Simulation summary

Calculations on Bi$_{3}$O$_{2}$S$_{3}$ (space group I4/mmm) (2 GPa) with rev-vdW-DF2 yield a calculated band gap of 0.2 eV.

With DFT-LDA, we obtain for AsGaInP (space group Cm) (uniaxial strain ε = +1% along [001]) a volume of 24 Å³ per atom.

With TASK, we obtain for B$_{2}$CrGaO$_{6}$ (space group R-3) (all spins aligned parallel) a highest spin magnetic moment among all atomic sites of 3.053 μB.

With PET-OMat-S (machine-learned potential), we obtain for Al$_{4}$NP$_{2}$Sb (space group P3m1) a frequency of the lowest Γ-point optical mode (negative values denote imaginary frequencies) of 48.45 cm^-1.

With revTPSS, we obtain for CoAsS (cobalt arsenide sulfide) (space group Pmn2$_{1}$) (starting from the P21 structure) (remark: doubtful: it includes the strain energy of another functional's geometry) a total energy with respect to the Pca21 structure of 14.68 meV per atom.

Calculations on Cu$_{3}$Se$_{2}$Tl (space group C2/m) with r2SCAN meta-GGA yield a cell parameter a of 14.90 Å, a cell parameter along the b axis of 3.907 Å, a c of 8.648 Å, a crystal density of 7.780 g/cm3, a mean nearest-neighbor separation of 2.550 Å and a conventional unit-cell parameter β of 110.3 °.

Calculations on Hf$_{4}$S$_{6}$Se$_{4}$Zr (space group P3m1) (2 GPa) with r²SCAN+D3(BJ) yield a volume of 22 Å³ per atom.

With optPBE-vdW, we obtain for As$_{3}$Ga$_{6}$InN$_{4}$ (space group R3m) (-0.5% isotropic strain within the (0001) plane) a density of states N(E) averaged over approximately E$_{F}$ ± 0.4 eV of 0.110 states/eV per atom.

With DFT-LDA, we obtain for CoFe$_{2}$Mn (space group I4/mmm) (remark: doubtful: the run may have ended in a false, metastable or unconverged electronic or spin state) a density of states N(E) averaged over approximately E$_{F}$ ± 0.2 eV of 1.742 states/eV per atom, a Fermi velocity averaged over the Fermi surface of 2.713 10⁵ m/s and a highest spin magnetic moment among all atomic sites of 0.000 μB.

Calculations on Mg5Pd4Pt (space group P4/mmm) (+2.25% shear strain between [100] and [001]) with DFT (PBEsol) yield a strain energy of 1.881 meV per atom and a shear stress τ of 1.740 GPa.

Calculations on Cu$_{2}$NiSn (space group R3m) (2.5 GPa) with r2SCAN meta-GGA yield a cell parameter a of 4.219 Å, a c of 20.69 Å, a crystal density of 9.513 g/cm3, a mean nearest-neighbor separation of 2.548 Å, a shortest Sn nearest-neighbour distance of 2.537 Å and a maximum distance from Sn to its first-shell neighbors of 3.049 Å.

With DFT (PBEsol), we obtain for F$_{7}$SrTa (space group P2$_{1}$/m) a formation energy per atom of -3.5 eV per atom.

Calculations on Au$_{4}$Ta$_{7}$Ti (space group I4mm) with PET-OMat-S (machine-learned potential) yield a volume of 18 Å³ per atom.

Calculations on CPb$_{2}$Sc$_{4}$ (space group I4/mmm) with HSEsol yield a volume of 21 Å³ per atom.

With r2SCAN meta-GGA, we obtain for SrCaP4 (space group C2) (at 2 GPa) (remark: doubtful: the k-mesh, or the interpolation on it, may be too coarse) a density of states N(E) averaged over approximately E$_{F}$ ± 0.2 eV of 0.237 states/eV per atom.

With r2SCAN meta-GGA, we obtain for LaCeCu2Si2 (space group P-3m1, No. 164) a density of states N(E) averaged over approximately E$_{F}$ ± 0.2 eV of 0.631 states/eV per atom, a spin polarization near the Fermi level of 54.70 % and a highest spin magnetic moment among all atomic sites of 0.897 μB.

With HSE06 hybrid DFT, we obtain for ClEu$_{2}$H$_{3}$ (space group P-3m1) (+0.8% isotropic strain within the (0001) plane) (remark: doubtful: the result may have an error that comes from the set-up or the analysis) a strain energy of -0.188 meV per atom.

With HSE06 hybrid DFT, we obtain for ordered Si$_{0.5}$Ge$_{0.5}$O$_{2}$ (space group I-4) (strained +3.6% in shear between [100] and [001]) a calculated minimum direct energy gap of 6.830 eV, a strain energy of 1.560 meV per atom and a shear stress τ of 0.900 GPa.

Calculations on C$_{10}$H$_{6}$B$_{2}$F$_{4}$N$_{4}$ (space group C2/m) (2 GPa) with evGW0@r²SCAN yield a calculated band gap of 6.7 eV.

With DFT-LDA, we obtain for Na$_{2}$CrO$_{4}$ (sodium chromate(VI)) (space group R-3) (-1% isotropic strain within the (0001) plane) a calculated band gap of 2.9 eV.

With MS0, we obtain for Ni$_{2}$TiZn (space group P4/mmm) a density of states N(E) averaged over approximately E$_{F}$ ± 0.2 eV of 0.746 states/eV per atom and a Fermi velocity averaged over the Fermi surface of 3.224 10⁵ m/s.

With r2SCAN meta-GGA, we obtain for GaNiO$_{6}$Sn$_{2}$ (space group R3) a magnetization M of 0.2 μ_B/atom.

With MACE-MPA-0 (machine-learned potential), we obtain for CdCu$_{2}$GeS$_{3}$Se (space group P1) (ordering with P1 symmetry, 67% of pairs unlike) a volume of 21 Å³ per atom.

Calculations on Au$_{2}$CoFe$_{4}$Pd (space group I4/mmm) (lattice parameters set to Fe$_{4}$CoPdNi$_{2}$ values) with DFT (PBEsol) yield a mean nearest-neighbor separation of 2.461 Å and an avg. NN distance at the Au site (12 neighbors) of 2.588 Å.

Calculations on As$_{2}$F$_{12}$Zn (space group P-1) (6 GPa) with r²SCAN+D3(BJ) (remark: doubtful) yield a direction-averaged hole mass m$_{h}$ (harmonic mean) of 3.560 m₀.

With r2SCAN meta-GGA, we obtain for BaRu2Ga5 (space group Immm) (+1% biaxial strain in the (001) plane) a volume of 21 Å³ per atom.

With r2SCAN meta-GGA, we obtain for NNiZn (space group P4/mmm) (lattice parameters set to MgNiN values) a magnetization M of 0.3 μ_B/atom.

With r2SCAN meta-GGA, we obtain for CoGaNi$_{2}$O$_{6}$ (space group R3) (+3% isotropic strain within the (0001) plane) a cell parameter a of 5.012 Å, a c of 12.88 Å, a crystal density of 6.080 g/cm3, a mean nearest-neighbor separation of 1.923 Å, a shortest Ni nearest-neighbour distance of 1.904 Å and a maximum distance from Ni to its first-shell neighbors of 2.083 Å.

Calculations on C14H24N2NiO15P4 (space group C2/c) (at 4 GPa) with r²SCAN+rVV10 yield a volume of 8 Å³ per atom. Measurements on C14H24N2NiO15P4 (C2/c) at ambient pressure find a volume of 9.56 Å³/atom (293 K, diffraction).

Calculations on MoSiZr (space group Pnma) with HSE06 hybrid DFT yield a calculated band gap of 0.0 eV.

Calculations on Hf$_{2}$S$_{5}$Te$_{3}$Zr$_{2}$ (space group Pm) (uniaxial strain ε = -2.4% along [001]) with r²SCAN+D3(BJ) yield a density of states N(E) averaged over approximately E$_{F}$ ± 0.4 eV of 0.142 states/eV per atom, a strain energy of 5.104 meV per atom and a uniaxial stress σ (positive in tension) of -2.559 GPa.

Calculations on InKRbSb (space group P-6m2) with DFT (PBEsol) yield a formation energy per atom of -0.2 eV per atom.